Compound	Space group	Case	observed	Method	Remark	Result
SrZn3O4	R-3m	-	-	DFT (PBE)	-	formation energy -1.8 eV per atom
Cs3ErBr6	Fm-3m	-	-	DFT (PBEsol)	-	net magnetic moment μ 0.3 Bohr magnetons per atom
CuGaO2	P-6m2	-	CuGaO2 (rhombohedral delafossite, R-3m): highest zone-centre phonon 729 cm⁻¹ (Raman spectroscopy)	MACE-MPA-0 (machine-learned potential)	without LO-TO splitting	highest Γ-point phonon frequency 413 cm-1
ordered Hf0.75Zr0.25N	I4/mmm	-1.2% biaxial strain in the (110) plane	-	DFT (PBE)	-	volume per atom 12 A^3/atom
Pd3Li	Pm-3m	-	-	revPBE	without LO-TO splitting	highest Γ-point phonon frequency 362 cm-1
GaVC2	P63mc	-	-	PBE0	-	theoretical band gap Eg 1.6 eV
trigonal BaSi2	P-3m1	-	BaSi2 (phase not stated): band gap 1.3 eV (indirect, approximate)	PBE+SOC	-	theoretical band gap Eg 0.0 eV
RuCoNi2Si8	P4/mmm	-	-	DFT (PBEsol)	-	near-Fermi-level density of states (DOS, window half-width ≈ 0.4 eV) 0.323 states/eV per atom
geikielite (MgTiO3)	-	+2% biaxial strain in the (0001) plane	unstrained MgTiO3 (R-3): band gap 3.7 eV (298 K)	PBE0	-	theoretical lowest direct bandgap 5.824 eV
Y2O3	R-3c	-0.8% biaxial strain in the (11-20) plane	unstrained Y2O3 (Ia-3): volume 14.81 Å³/atom (diffraction)	DFT (PBE)	-	volume per atom 15 A^3/atom
ordered Al0.75In0.25P	Amm2	+1.5% uniaxial strain along [100]	-	GFN1-xTB (tight binding)	-	volume per atom 23 A^3/atom
LaLuO3	P3m1	+2% biaxial strain in the (0001) plane	LaLuO3 (Pnma): optical gap 5.6 eV (at an unstated temperature, on a single crystal)	HSE03	-	theoretical lowest direct bandgap 5.005 eV